According to DFT-HSE06, BiCaSbO4 (space group #8) ((1+1) SL) has a calculated E_g of 2.94 eV. According to rev-vdW-DF2, a nanosheet of GeSb2Se4 (parallel-stacked bilayer with Se directly above non-interfacial Se) has a calculated E_g of 0.00 eV. According to DFT-r2SCAN, ordered CsAuTe0.5Se0.5 (space group #12) ((2+2) SL) has a calculated E_g of 2.06 eV. At the rVV10 level, a nanosheet of GaNi3Te2 (bilayer, 180° twist, Te on top of Ga) shows a calculated E_g of 0.00 eV. At the HSEsol level, HfPd3 (space group Pm-3m) shows a calculated E_g of 0.00 eV. At the DFT-HSE06 level, MoReB2 (space group #119) ((1+1) SL) shows a calculated E_g of 0.00 eV. Measurements on CaMoO4 (I41/a) find a band gap of 4.5 eV (tetragonal scheelite, single crystal, optical absorption). At the HSEsol level, scheelite-type calcium molybdenum oxide shows a calculated E_g of 4.81 eV. Experiment gives V3Ga (Pm-3n) a band gap of 0 eV (β, Cr3Si type, a metal, no gap). At the DFT (LDA) level, A15 vanadium-gallium (space group #223) shows a calculated E_g of 0.00 eV. At the rev-vdW-DF2 level, PbInTi4 (space group #38) ((1+1) SL) shows a calculated E_g of 0.00 eV. At the evGW0@PBEsol level, ZnMgC (space group #216) ((1+1) SL) shows a calculated E_g of 1.13 eV. According to r2SCAN+SOC, FrCsPtH2 (space group P4/nmm) (4 + 4 superlattice) has a calculated E_g of 1.17 eV. According to DFT-HSE06, Bi2In4NiCuPd2 (space group #156) ((1+1) SL) has a calculated E_g of 0.00 eV. According to DFT-r2SCAN, Ti4Mn3Rh (space group P4/mmm) has a calculated E_g of 0.00 eV. Experimentally, AuIn (phase not stated) has a band gap of 0 eV (a metal, no gap). According to MS0, AuIn (space group P63/mmc) has a calculated E_g of 0.00 eV. At the PBEsol+DMFT level, AlCoRhMn (space group #216) shows a calculated E_g of 0.00 eV. In experiments on CuCNS (R3m), the optical gap is 3.6 eV (β, p-type, absorption edge at 345 nm, diffuse reflectance). At the RS-DDH level, beta-CuCNS (space group #160) shows a calculated E_g of 4.11 eV. At the DFT (LDA) level, CuPt-ordered Al0.5Ga0.5As shows a calculated E_g of 0.71 eV. At the PBEsol+DMFT level, chromium tetraboride (space group #58) shows a calculated E_g of 0.00 eV. At the DFT-HSE06 level, NaPoSeS (space group #13) ((2+2) SL) shows a calculated E_g of 0.00 eV. According to DFT-HSE06, La2Y2Mg2AlGa (space group P4mm) (1 + 1 superlattice) has a calculated E_g of 0.00 eV. According to DFT-r2SCAN, Rh2MnYLa (space group #59) ((2+2) SL) has a calculated E_g of 0.00 eV. At the DFT-HSE06 level, Au2Li (space group #227) shows a calculated E_g of 0.00 eV. According to DFT-r2SCAN, HgCuZn6Mn2Zr2 (space group #160) ((1+1) SL) has a calculated E_g of 0.00 eV. According to DFT-HSE06, AuAgTi2 (space group #25) ((3+3) SL) has a calculated E_g of 0.00 eV.